First-principles data

According to r²SCANh, ZnB2S4 [I-4] has a formation energy of -0.6 eV/atom.
According to r²SCAN+rVV10, trigonal FeI₂ [P3̄m1, trigonal] has a formation energy of -0.3 eV/atom. When it is measured, the formation enthalpy is -0.36137 eV/atom (single crystal, 298.15 K, decomposition equilibrium).
At the r2SCAN level, Fe2Co4BeAs [P4/mmm] shows a formation energy of -0.2 eV/atom.
According to PBE, tetragonal PbCl₄ [P4₁2₁2, tetragonal] has a formation energy of -0.7 eV/atom.
At the r²SCAN+U level, monoclinic FeNbCl₆ [C2, monoclinic] shows a formation energy of -1.4 eV/atom.
According to r2SCAN, rhombohedral Mn₂NI [R3̄m, rhombohedral] has a formation energy of -0.3 eV/atom.
According to HSE06, tetragonal Cs₂PdBr₂Cl₃ [I4/mmm, tetragonal] has a formation energy of -1.3 eV/atom.
According to r2SCAN, hexagonal K₂AlNbO₅ [P6̄m2, hexagonal] has a formation energy of -2.8 eV/atom.
At the r2SCAN level, hexagonal Lu₃Hf₂Bi₃ [P6₃/mcm, hexagonal] shows a formation energy of -0.5 eV/atom.
At the vdW-DF-cx level, CdGaS2Cl [P3m1] shows a formation energy of -0.8 eV/atom.
According to r²SCAN+rVV10, orthorhombic Li₂SnSe₃ [Imm2, orthorhombic] has a formation energy of -0.9 eV/atom.
According to r2SCAN, CaMoN2 [P63/mmc] has a formation energy of -1.1 eV/atom.
According to r2SCAN, tetragonal NaCdOF [P4/nmm, tetragonal] has a formation energy of -2.1 eV/atom.
According to r2SCAN, Gd2Co3Ru3B4 [P6/mmm] has a formation energy of -0.4 eV/atom.
At the r2SCAN level, tetragonal BiSc₂ZrO₄ [P4/mmm, tetragonal] shows a formation energy of -3.1 eV/atom.
At the r²SCAN+U level, tetragonal Mg₂(PO₄)F [I4₁/amd, tetragonal] shows a formation energy of -3.1 eV/atom.
According to r²SCAN+U, tetragonal Li₂ZnSiO₄ [I4̄2m, tetragonal] has a formation energy of -2.6 eV/atom.
At the r²SCAN+U+rVV10 level, wurtzite MnO shows a formation energy of -1.9 eV/atom. In experiments on MnO (cubic, Fm-3m), the formation enthalpy is -385.1 kJ/mol (298 K).
According to r²SCAN+rVV10, VI2 [Pnma] has a formation energy of -0.8 eV/atom. In the lab, VI2 (α, trigonal) shows a formation enthalpy of -256 kJ/mol, or -0.884 eV/atom.
At the r²SCAN+U level, monoclinic LiMn₂O₄ [C2/m, monoclinic] shows a formation energy of -1.9 eV/atom. In experiments on LiMn2O4 (Fd-3m), the formation enthalpy is -1381 kJ/mol (298 K).
According to r²SCAN+rVV10, orthorhombic LaLuSe₃ [Pnma, orthorhombic] has a formation energy of -2.2 eV/atom.
At the r2SCAN level, orthorhombic Pb₂TiSiO₆ [Pmn2₁, orthorhombic] shows a formation energy of -2.4 eV/atom.
At the r²SCAN+U level, cubic Eu₂CrTaO₆ [Pn3̄, cubic] shows a formation energy of -3.2 eV/atom.
According to r2SCAN, monoclinic Cs₂CaThO₄ [P2/m, monoclinic] has a formation energy of -2.8 eV/atom.
At the r²SCAN+rVV10 level, orthorhombic KBiThS₄ [Cmc2₁, orthorhombic] shows a formation energy of -1.5 eV/atom.
At the r2SCAN level, Ag2CrO4 [Fd-3m] shows a formation energy of -1.2 eV/atom. Experiment gives Ag2CrO4 (Pnma) a formation enthalpy of -731.5 kJ/mol (298 K, Barin's thermochemical tables).
At the PBE level, monoclinic RbAuBr₄ [C2/c, monoclinic] shows a formation energy of -0.8 eV/atom. In experiments on RbAuBr4 (P21/c), the formation enthalpy is -0.8594 eV/atom (isoperibol solution calorimetry).
According to r²SCAN+U, LiMn(CO3)2 [P2/c] has a formation energy of -1.8 eV/atom.
According to r²SCAN+U, diaspore-type Fe(OH)F has a formation energy of -1.7 eV/atom.
According to r2SCAN, tetragonal FePt₅P [P4/mmm, tetragonal] has a formation energy of -0.4 eV/atom.
According to r2SCAN, tetragonal K₂RhF₄ [I4/mmm, tetragonal] has a formation energy of -2.3 eV/atom.
According to r²SCAN+rVV10, triclinic K₆Ti₂S₉ [P1, triclinic] has a formation energy of -1.4 eV/atom.